Calculated properties

DFT-PBEsol gives bcc columbium a volume of 17.4 Å³ per atom. Measurements on it find a volume of 18.56 Å³/atom (diffraction).
DFT-r2SCAN gives ordered Mg0.75Zn0.25O in Pm-3m a volume of 9.4 Å³ per atom.
DFT-PBE predicts that zinc-blende gallium monoarsenide in F-43m ((001) plane strained biaxially by -0.75%) has a volume of 23.5 Å³ per atom. In experiments on unstrained GaAs (F-43m), the volume is 22.59 Å³/atom (diffraction).
MACE-MPA-0+D3(BJ) (machine-learned potential) gives ordered Hf0.25Zr0.75O2 in P1 ((001) plane strained biaxially by -4.5%) a volume of 11.4 Å³ per atom.
optB86b-vdW gives NiCoGeSi in Pmm2 ((100) plane strained biaxially by -3%) (remark: doubtful: it relaxed to a cell whose proportions differ from the given one's by over 8%) a volume of 11.9 Å³ per atom.
DFT-PBE predicts that Ni3Pd3Mn2 in P-4m2 has a volume of 13.3 Å³ per atom.
DFT-PBE gives Al2GaTiSb4 in P-4m2 a volume of 30.6 Å³ per atom.
PBE+D3(BJ) predicts that KInSe2 in I-42d has a volume of 31.8 Å³ per atom. Measurements on KInSe2 (C2/c) find a volume of 31.17 Å³/atom (diffraction).
r²SCAN+D3(BJ) gives Janus SnSSe a volume of 24.6 Å³ per atom.
DFT-PBEsol predicts that Al5Mo in R-3c has a volume of 15.2 Å³ per atom. Measurements on it find a volume of 15.47 Å³/atom (diffraction).
DFT-PBEsol predicts that Ruddlesden-Popper Sr2TiO4 in I4/mmm has a volume of 13.4 Å³ per atom. Measurements on Sr2TiO4 (I4/mmm) find a volume of 13.58 Å³/atom (diffraction).
SevenNet-l3i5 (machine-learned potential) gives molybdenum monocarbide in P63/mmc a volume of 10.5 Å³ per atom.
rSCAN predicts that K2PdC2 in P-3m1 (+2.4% uniaxial strain along [0001]) has a volume of 23.9 Å³ per atom.
BLYP gives Ni2PdPt in C2/m (uniaxial [100] strain of +2%) a volume of 14.3 Å³ per atom.
DFT-r2SCAN predicts that Tl2Pb2CuO6 in I4/mmm has a volume of 14.9 Å³ per atom.
MACE-MPA-0 (machine-learned potential) gives H2CdSiO4 in Pm a volume of 8.6 Å³ per atom.
SevenNet-0 (machine-learned potential) predicts that MoW2GeSi5 in Cm (uniaxial [001] strain of +1.5%) has a volume of 14.0 Å³ per atom.
DFT-PBE predicts that ScSbS3 in Immm (4 GPa) has a volume of 20.5 Å³ per atom.
DFT-r2SCAN gives Ti6CN5 in C2/m a volume of 9.6 Å³ per atom.
DFT-PBE predicts that hcp elemental ruthenium has a volume of 13.8 Å³ per atom. Experiment gives it a volume of 13.55 Å³/atom (diffraction).
DFT-r2SCAN gives Ta3MoO8 in Immm (at 20 GPa) (remark: doubtful) a volume of 11.0 Å³ per atom.
DFT-PBE gives Al2YScO6 in R32 a volume of 10.0 Å³ per atom.
DFT-r2SCAN gives Si7Ge3Sn4 in Imm2 (uniaxial [010] strain of +1%) a volume of 24.6 Å³ per atom.
MACE-MPA-0 (machine-learned potential) predicts that NiAlMo2 in Pmm2 (8 GPa) has a volume of 13.5 Å³ per atom.
GFN1-xTB (tight binding) gives SnSi5C6 in P3m1 (uniaxial [0001] strain of +2%) a volume of 11.8 Å³ per atom.
PBE+U gives V4CuLi3O12 in C2 a volume of 16.3 Å³ per atom.
MACE-MPA-0 (machine-learned potential) predicts that ordered InP0.25As0.5Sb0.25 in Pm ((001) plane strained biaxially by +0.75%) has a volume of 30.7 Å³ per atom.
DFT-PBEsol predicts that hexagonal Cu5Gd has a volume of 14.4 Å³ per atom. Experimentally, it has a volume of 14.93 Å³/atom (diffraction).
DFT-PBEsol gives ordered InAl0.5Ga0.5Te3 in P1 a volume of 33.2 Å³ per atom.
DFT-PBEsol gives KScHf2O6 in Amm2 (at 8 GPa) a volume of 12.9 Å³ per atom.
DFT-PBEsol gives TaSc in P-3m1 a volume of 19.9 Å³ per atom.
DFT-PBE gives MoW2O9 in Cmmm (uniaxial [001] strain of +1.6%) a volume of 15.6 Å³ per atom.